Computed values

Ga<sub>2</sub>Sc<sub>6</sub>C [No. 225] / DFT-r2SCAN / field gradient Vzz (Sc): -6.07 ×10²¹ V/m² / field gradient's asymmetry (Sc): 0.00 / quadrupole coupling size (Sc): 32.3 MHz / highest NQR line (Sc): 6.92 MHz / field gradient Vzz (Ga): 0.00 ×10²¹ V/m² / field gradient Vzz (C): 0.00 ×10²¹ V/m²
Nb<sub>2</sub>CoO<sub>6</sub> [No. 136] / r²SCAN+U / volume: 11.5 Å³/atom; vs lab value: Nb2CoO6 (Pbcn): volume 11.32 Å³/atom (diffraction)
Ca2MgRhO6 [C2/m] / DFT-r2SCAN / nearest neighbours (Rh–O): 1.92 Å / nearest neighbours (Mg–O): 2.02 Å / nearest neighbours (Ca–O): 2.31 Å
Ni<sub>2</sub>LaSi<sub>3</sub> [No. 139] / DFT-r2SCAN / resistivity times mean free path along worst axis: 40.7 ×10⁻¹⁶ Ω m²